Simulation summary

Q: What does HSEsol give for Cs23AlTh12Se36 (Cm)?
A: The volume is 36.8 Å³/atom.

Task: estimate the r2SCAN result for Zn₅I₂O₁₂ (R3).
Answer: volume 10.7 Å³/atom

Task: estimate the r2SCAN result for Pt₃Pd₁₂Fe (Im-3m).
Answer: volume 14.9 Å³/atom

Task: estimate the r2SCAN+rVV10 result for Cr₆ScTe₈ (P-3m1).
Answer: volume 24.6 Å³/atom

Task: estimate the r2SCAN result for Ni₂RaP₄ (Immm).
Answer: volume 18.0 Å³/atom

Task: estimate the B3LYP result for Cd₇BeSi₈As₁₂P₄ (P1).
Answer: volume 23.6 Å³/atom

Task: estimate the r2SCAN result for Zr₈NiAs₄Te₈ (R3m).
Answer: volume 26.6 Å³/atom

Q: What does r2SCAN give for NiCo₉Fe₅Si₅ (Imm2)?
A: The volume is 11.0 Å³/atom.

Task: estimate the r2SCAN+rVV10 result for CdAs₂O₆ (P6₃/mcm).
Answer: volume 11.1 Å³/atom
Experimentally, CdAs2O6 (P-31m) has a volume of 10.91 Å³/atom (293 K, diffraction).

Q: What does r2SCAN give for HoGaPO (P63/mmc)?
A: The volume is 17.5 Å³/atom.

Task: estimate the r2SCAN+rVV10 result for Nb₂O₂F₃ (C2/c).
Answer: volume 12.7 Å³/atom
As measured, it has a volume of 12.79 Å³/atom (296 K, diffraction).

Q: What does r2SCAN give for Cu₂Pb₆BaS₈ (P4₃32)?
A: The volume is 25.6 Å³/atom.

Task: estimate the r2SCAN+rVV10 result for Bi₄Nb₂₂LiCs (P4mm) (spin polarisation off).
Answer: volume 21.1 Å³/atom

Task: estimate the r2SCAN result for NdNa₅O₄ (Immm).
Answer: volume 15.0 Å³/atom

Q: What does r2SCAN+rVV10 give for InS (I4/mmm)?
A: The volume is 22.0 Å³/atom.
Experiment gives InS (Pnnm) a volume of 23.29 Å³/atom (diffraction).

Task: estimate the r2SCAN result for CoSi₃P₃ (Cm).
Answer: volume 15.6 Å³/atom